First-principles data

| Crystal | Space group | System | Functional | Remark | Result | observed |
|---|---|---|---|---|---|---|
| cubic BaF2 | Fm-3m | started as fluorite | r2SCAN | - | bulk modulus 62 GPa | bulk modulus 57 GPa |
| tetragonal VNi$_{6}$Bi | P4/mmm | under biaxial strain of -3% in the (001) plane, other dimensions fixed | HSE06 | without LO-TO splitting | highest phonon wavenumber at q = 0 (without LO–TO splitting) 316 cm⁻¹ | - |
| NaRuF6 | R-3 | -1% biaxial strain in the (0001) plane | MS1 | - | atomic volume 15.3 Å³/atom | - |
| cubic argon (Ar) | Pm-3n | at p = 3 GPa | rVV10 | doubtful: two programs disagree under rVV10 | softest optical mode frequency at q = 0 (negative if unstable) 45.25 cm⁻¹ | - |
| hexagonal ZnAl$_{2}$B$_{6}$ | P6/mmm | - | HSE12s+SOC | - | atomic volume 8.6 Å³/atom | - |
| HfO2 | Pca21 | -1% biaxial strain in the (001) plane | PET-OMAD-S (machine-learned potential) | - | directionally averaged lattice thermal conductivity κ$_{L}$ at 300 K 11.87 W/m·K; mean phonon thermal conductivity κ$_{ph}$ at 300 K, excluding phonon-isotope scattering 11.91 W/m·K | unstrained HfO2 (monoclinic, P21/c): thermal conductivity 1.67 W/(m K) (311 K) |
| orthorhombic BaSrSb$_{2}$O$_{4}$Cl$_{2}$ | Amm2 | - | r2SCAN | - | hole conductivity effective mass (directional harmonic mean) 2.759 m₀; highest Γ-point phonon frequency of the simulation cell 602.5 cm⁻¹; energy of mixing ΔE$_{mix}$ (reference states: SrSbO$_{2}$Cl and BaSbO$_{2}$Cl, both in space group Cmcm) 4.476 meV/atom | - |
| tetragonal Bi$_{3}$S$_{3}$O$_{2}$ | I4/mmm | - | r2SCAN+D3(BJ) | - | unit-cell edge length a 3.933 Å; unit-cell parameter c 42.43 Å; D$_{calc}$ 7.642 g/cm3; ⟨d$_{NN}$⟩ 2.401 Å; min. O–1NN distance 2.335 Å; longest O–neighbour distance in the first coordination sphere 2.336 Å | a = 3.967, c = 41.285 Å (diffraction) |
| Ti5Ga | Cmmm | - | r2SCAN+SOC | - | enthalpy of formation -0.21 eV/atom | - |
| monoclinic Ba$_{2}$YAu$_{5}$S$_{6}$ | C2/m | - | optB88-vdW | doubtful: it includes the strain energy of another functional's geometry | enthalpy of formation -1.04 eV/atom | - |
| triclinic NbWMo$_{4}$ | P-1 | - | HSE06 | - | DOS within ~0.4 eV of E$_{F}$ 0.394 states/eV per atom | - |
| Li2Ba2PAs | P-6m2 | - | r2SCAN | - | atomic volume 26.4 Å³/atom | - |
| cubic LiCo$_{2}$Si | Fm-3m | keeping the LiRh$_{2}$Si lattice | SCAN | - | magnetic moment 0.00 Bohr magnetons per atom | - |
| rhombohedral PSeBr | R3m | - | rev-vdW-DF2 | - | softest optical mode frequency at q = 0 (negative if unstable) 100.0 cm⁻¹ | - |
| hexagonal K$_{2}$AgAuTe$_{2}$ | P-6m2 | - | MACE-MPA-0 (machine-learned potential) | - | C44 7.08 GPa; ν$_{VRH}$ 0.279; longitudinal wave velocity of the polycrystalline aggregate 2.736 km s⁻¹; polycrystalline transverse sound velocity 1.514 km s⁻¹; Debye temperature from elastic wave velocities 155.9 K | - |
| RbNa2CuS2 | I4/mmm | - | G0W0+BSE | - | E$_{b}$ (lowest direct exciton) 0.766 eV; n at 589 nm including e–h interaction 2.036 | - |
| hexagonal SrNiCuSi | P-6m2 | - | HSE06 | - | DOS within ~0.2 eV of E$_{F}$ 0.358 states/eV per atom | - |
| CuNiO2 | C2/m | +1% biaxial strain in the (001) plane, other dimensions held | r2SCAN | doubtful | ⟨d$_{NN}$⟩ 1.995 Å; min. Cu–1NN distance 1.975 Å; longest Cu–neighbour distance in the first coordination sphere 1.975 Å | - |
| NiAs-type chromium monoselenide | P6$_{3}$/mmc | - | r2SCAN | not the ground state | atomic volume 19.3 Å³/atom | volume 17.69 Å³/atom (diffraction) |
| Cr3Pd2 | Fmmm | - | PBEsol+DMFT | - | highest long-lived on-site d-electron moment in the paramagnetic (PM) phase 0.542 μB; maximum equal-time d-shell moment 2.146 μB; quasiparticle mass renormalisation 1.420 | - |
| orthorhombic Sr$_{2}$CdSb$_{2}$ | Cmc2$_{1}$ | +0.5% uniaxial strain parallel to [001] | PET-MAD-S 1.6 (machine-learned potential) | without LO-TO splitting | highest phonon wavenumber at q = 0 (without LO–TO splitting) 158 cm⁻¹ | - |
| trigonal Ni$_{2}$CuAl$_{2}$ | P3m1 | - | HSE12s | - | DOS within ~0.2 eV of E$_{F}$ 0.407 states/eV per atom | - |
| trigonal Mg$_{3}$Cu$_{3}$S$_{4}$Te$_{2}$ | P3m1 | at p = 2 GPa | MS-PBEl | - | DOS within ~0.4 eV of E$_{F}$ 0.561 states/eV per atom | - |
| tetragonal Sb$_{3}$O$_{4}$I | P4/mmm | - | MACE-MPA-0 (machine-learned potential) | - | softest optical mode frequency at q = 0 (negative if unstable) -57.35 cm⁻¹ | - |
| hexagonal MgPd$_{2}$Zn$_{3}$ | P6/mmm | - | HSE06 | - | atomic volume 16.4 Å³/atom | - |
| CaAlF6 | Fm-3m | +1.5% uniaxial strain along [111], other dimensions held | r2SCAN | without LO-TO splitting | highest phonon wavenumber at q = 0 (without LO–TO splitting) 587 cm⁻¹ | - |
| rutile iridium(IV) oxide | - | shear strain of +1.12% between the [100] and [001] directions | MACE-MPA-0 (machine-learned potential) | without LO-TO splitting | highest phonon wavenumber at q = 0 (without LO–TO splitting) 661 cm⁻¹ | unstrained IrO2 (rutile, P42/mnm): highest zone-centre phonon 752 cm⁻¹ (Raman scattering) |
| MoWRh4Cu2 | Cmmm | - | LDA | doubtful: it includes the strain energy of another functional's geometry | energy of mixing ΔE$_{mix}$ (reference states: WRh$_{2}$Cu and MoRh$_{2}$Cu, both in space group I4/mmm) -0.183 meV/atom | - |
| orthorhombic WTa$_{3}$ | Cmmm | - | HSE06 | - | computed bandgap 0.00 eV | - |
| tetragonal Ti$_{5}$Cu$_{3}$ | P-4m2 | - | PBEsol | - | DOS within ~0.2 eV of E$_{F}$ 1.240 states/eV per atom; spin polarization near the Fermi level 8.29 %; Hill-averaged shear modulus G$_{H}$ 59.97 GPa; Young's modulus E in the Hill approximation 156.7 GPa; C11 228.1 GPa; C12 91.90 GPa | - |
| tetragonal AgAsN$_{2}$ | I-42d | - | PBEsol | doubtful | ε(0) 13.7 | - |
| orthorhombic V$_{5}$Cr | Cmmm | - | HSE12s | doubtful: it relaxed to a cell whose proportions differ from the given one's by over 8% | atomic volume 12.6 Å³/atom | - |